Calculated properties

* Sb2SeTe2 (R3m), sheet, 2 layers: PW91 theoretical energy gap 0.4 eV; vs observed: bulk Sb2SeTe2 (alloy, R-3m): band gap 0.38 eV (4.2 K, infrared transmission)
* (11-20)-oriented trigonal ordered CdS₀.₅Se₀.₅ surface (P3m1), d_slab = 4.3 Å: DFT (PBE) theoretical energy gap 2.2 eV
* beta-Si3N4 (P63/m): HSE06@PBE theoretical energy gap 5.8 eV; vs observed: Si3N4 (amorphous): band gap 5.0 eV (298 K)
* tetragonal Al1 Bi1 W1 (I4mm): DFT (PBE) theoretical energy gap 0.0 eV
* monoclinic Hf2 S2 Se4 Zr1 (Cm): HSE06@PBE theoretical energy gap 1.2 eV
* (11-20)-oriented trigonal As3 Ga1 In2 surface (P3m1), d_slab = 6.4 Å: HSE06 hybrid DFT theoretical energy gap 1.1 eV
* (10-10)-oriented wurtzite HgTe surface, d_slab = 8.0 Å: DFT (PBEsol) theoretical energy gap 0.7 eV; vs observed: bulk HgTe (phase not stated): band gap 0.0 eV (zero-gap material)
* (11-20)-oriented 2H-ScCuO₂ surface (P6₃/mmc), d_slab = 8.1 Å: HSE06 hybrid DFT theoretical energy gap 3.4 eV; vs observed: bulk ScCuO2 (phase not stated): optical gap 3.3 eV
* orthorhombic Br1 Cl3 N4 Ti4 (Fmm2): PBE0 theoretical energy gap 2.3 eV
* Si4C2SnGe (Pm): HSE06 hybrid DFT theoretical energy gap 0.8 eV
* (010)-oriented monoclinic Ge5 S1 Se2 Te2 surface (Cm), d_slab = 4.0 Å: HSE06 hybrid DFT theoretical energy gap 1.4 eV
* (010)-oriented orthorhombic Pb1 S2 Sn1 surface (Amm2), d_slab = 8.2 Å: HSE06@PBE theoretical energy gap 1.7 eV; vs observed: bulk Pb1 S2 Sn1 (Pnma): optical gap 1.05 eV
* monoclinic Al1 As1 Ga1 In2 P3 (Cm): DFT-LDA (remark: doubtful: the gap is so narrow that the bands may be crossed or inverted) theoretical energy gap 0.1 eV
* (100)-oriented orthorhombic ordered PbS₀.₅Se₀.₅ surface (Pmn2₁), d_slab = 8.6 Å: DFT-LDA theoretical energy gap 0.9 eV; vs observed: bulk PbS0.5Se0.5 (alloy, Fm-3m): band gap 0.33 eV (300 K)
* Sb4SeTe5 (C2/m): DFT-LDA theoretical energy gap 0.0 eV
* YNbO4 (Imm2): HSE06@PBE theoretical energy gap 5.8 eV; vs observed: YNbO4 (C2/c): band gap 4.1 eV
* YCuCoP2 (I-4m2), (100) surface, 3.9 Å film: DFT-LDA theoretical energy gap 0.0 eV
* (100)-oriented tetragonal Rh2 Si2 Y1 surface (I4/mmm), d_slab = 6.0 Å: DFT (PBEsol) theoretical energy gap 0.0 eV
* orthorhombic Li3 P1 S2 Se2 (Fmm2): HSE06@PBE (remark: doubtful: the step to a band edge, which was taken from another method's bands, may not hold here) theoretical energy gap 3.3 eV
* (100)-oriented tetragonal K1 La1 O6 Ti2 surface (I-42m), d_slab = 10.9 Å: HSE03 theoretical energy gap 3.7 eV
* (11-20)-oriented rhombohedral Al1 C1 Si1 Ta1 surface (R3m), d_slab = 7.6 Å: DFT (PBE) theoretical energy gap 0.0 eV
* (11-20)-oriented rhombohedral As1 Ga1 In1 Sb1 surface (R3m), d_slab = 6.6 Å: DFT (PBE) theoretical energy gap 0.2 eV
* fluorite-type PtAl2 (Fm-3m), (110) surface, 4.2 Å film: DFT (PBE) theoretical energy gap 0.0 eV; vs observed: bulk PtAl2 (Fm-3m): band gap 0 eV (a metal, no gap)
* (111)-oriented fcc Cd surface, d_slab = 17.7 Å: DFT (PBEsol) theoretical energy gap 0.0 eV; vs observed: bulk Cd (phase not stated): band gap 0 eV (metallic, no gap)
* rhombohedral Be1 C1 Te1 Ti1 (R3m): DFT (PBEsol) theoretical energy gap 0.0 eV
* L12 PtNi₃: DFT (PBEsol) theoretical energy gap 0.0 eV
* orthorhombic As1 Cu3 P1 (Pmm2): r2SCAN+rVV10 theoretical energy gap 0.0 eV
* MnP-type NiSi (Pnma): vdW-DF-C09 theoretical energy gap 0.0 eV; vs observed: band gap 0 eV (a metal, no gap)
* rutile GeO2 (P42/mnm): PBE0@PBE theoretical energy gap 4.2 eV; vs observed: optical gap 5.35 eV (rutile, direct-allowed transition)
* breithauptite (NiSb), (11-20) facet, d_slab = 5.9 Å: r2SCAN+rVV10 theoretical energy gap 0.0 eV
* Al5 Ga1 Se4 Te2, two-dimensional (2D) nanosheet: DFT (PBEsol) theoretical energy gap 1.7 eV
* (001)-oriented m-ZrO₂ surface, d_slab = 7.8 Å: DFT (PBEsol) theoretical energy gap 3.8 eV; vs observed: bulk ZrO2 (P21/c): band gap 5.5 eV